Calculated properties

| formula | space group | system | method | remark | result | measured |
|---|---|---|---|---|---|---|
| CoPtPd2Ni4 | P4mm | - | PET-OMat-S (machine-learned potential) | - | elastic constant C44 106.6 GPa; Poisson's ratio (Hill average) 0.316; longitudinal speed of sound in a polycrystal 4.995 km/s; transverse speed of sound in a polycrystal 2.590 km/s; elastic Debye temperature 370.5 K | - |
| fcc Ir | #225 | - | PBE | - | elastic constant C44 260.3 GPa; Poisson's ratio (Hill average) 0.237; longitudinal speed of sound in a polycrystal 5.416 km/s; transverse speed of sound in a polycrystal 3.180 km/s; elastic Debye temperature 430.9 K | C44 = 256 GPa (fcc, 298 K), Poisson's ratio = 0.26 (fcc, 293 K), longitudinal speed of sound = 5.416 km/s (cubic, 0 K), transverse speed of sound = 3050 m/s (fcc), Debye temperature = 425 K (A1) |
| Li7TaO6 (lithium tantalum oxide) | #146 | - | PET-OMAD-S (machine-learned potential) | - | elastic constant C44 77.79 GPa; Poisson's ratio (Hill average) 0.231; longitudinal speed of sound in a polycrystal 6.551 km/s; transverse speed of sound in a polycrystal 3.873 km/s; elastic Debye temperature 610.5 K | - |
| Ag9InSnSb | P4mm | - | SevenNet-l3i5 (machine-learned potential) | - | elastic constant C44 9.45 GPa; Poisson's ratio (Hill average) 0.434; longitudinal speed of sound in a polycrystal 3.108 km/s; transverse speed of sound in a polycrystal 1.061 km/s; elastic Debye temperature 133.3 K | - |
| VSiC2 | #156 | - | PET-OMat-S (machine-learned potential) | - | elastic constant C44 42.49 GPa | - |
| In2GaAlS6 (indium gallium aluminum sulfide) | #146 | - | MACE-MPA-0 (machine-learned potential) | - | elastic constant C44 19.29 GPa; Poisson's ratio (Hill average) 0.353; longitudinal speed of sound in a polycrystal 5.214 km/s; transverse speed of sound in a polycrystal 2.483 km/s; elastic Debye temperature 304.4 K | - |
| Cu2ZrN2 (copper zirconium nitride) | #164 | - | PET-OMAD-S (machine-learned potential) | - | elastic constant C44 85.92 GPa; Poisson's ratio (Hill average) 0.315; longitudinal speed of sound in a polycrystal 6.051 km/s; transverse speed of sound in a polycrystal 3.147 km/s; elastic Debye temperature 474.9 K | - |
| Ca2TiMnO6 (calcium titanium manganese oxide) | #123 | - | SevenNet-l3i5 (machine-learned potential) | not the ground state | elastic constant C44 85.47 GPa | - |
| TaZr2C2Si | #156 | - | PET-OMat-S (machine-learned potential) | - | elastic constant C44 132.2 GPa; Poisson's ratio (Hill average) 0.247; longitudinal speed of sound in a polycrystal 6.476 km/s; transverse speed of sound in a polycrystal 3.752 km/s; elastic Debye temperature 509.6 K | - |
| CuIn2GeO6 | #187 | - | MACE-MPA-0 (machine-learned potential) | - | elastic constant C44 71.17 GPa; Poisson's ratio (Hill average) 0.385; longitudinal speed of sound in a polycrystal 5.569 km/s; transverse speed of sound in a polycrystal 2.406 km/s; elastic Debye temperature 352.3 K | - |
| wurtzite InSb | #186 | - | PBEsol | doubtful | elastic constant C44 15.96 GPa; Poisson's ratio (Hill average) 0.314; Vickers hardness (empirical estimate) 2.755 GPa; longitudinal speed of sound in a polycrystal 3.441 km/s; transverse speed of sound in a polycrystal 1.794 km/s; elastic Debye temperature 183.3 K | InSb (F-43m): Poisson's ratio = 0.298 (isotropic average of measured elastic constants), Knoop hardness = 220 kgf/mm² (25 g load, orientation-dependent), longitudinal speed of sound = 3.59 km/s (293 K), transverse speed of sound = 1.91 km/s (293 K), Debye temperature = 202 K |
| ZrN | Fm-3m | on the lattice of NbN | revPBE | - | elastic constant C44 125.8 GPa; Poisson's ratio (Hill average) 0.288; longitudinal speed of sound in a polycrystal 8.959 km/s; transverse speed of sound in a polycrystal 4.885 km/s; elastic Debye temperature 731.4 K | unstrained ZrN (B1, Fm-3m): Debye temperature = 515 K (calorimetric, computed per mole of metal atoms, not per mole of all atoms, low-temperature specific heat); unstrained ZrN (Fm-3m): C44 = 138 GPa (295 K, neutron scattering), Poisson's ratio = 0.26 |
| In2GaAlSb4 | R3m | - | LDA | - | elastic constant C44 23.77 GPa; Poisson's ratio (Hill average) 0.280; Vickers hardness (empirical estimate) 3.921 GPa; longitudinal speed of sound in a polycrystal 3.940 km/s; transverse speed of sound in a polycrystal 2.179 km/s; elastic Debye temperature 230.4 K | - |
| Y-Ag compound Y3Ag4 | #148 | - | PET-OMat-S (machine-learned potential) | - | elastic constant C44 19.33 GPa; Poisson's ratio (Hill average) 0.353; longitudinal speed of sound in a polycrystal 3.643 km/s; transverse speed of sound in a polycrystal 1.734 km/s; elastic Debye temperature 202.9 K | - |
| GaAlNP | #160 | - | PBE | - | elastic constant C44 52.44 GPa | - |
| TiVC2 | P4/mmm | - | MACE-MPA-0 (machine-learned potential) | - | elastic constant C44 156.7 GPa; Poisson's ratio (Hill average) 0.242; longitudinal speed of sound in a polycrystal 10.34 km/s; transverse speed of sound in a polycrystal 6.028 km/s; elastic Debye temperature 940.5 K | - |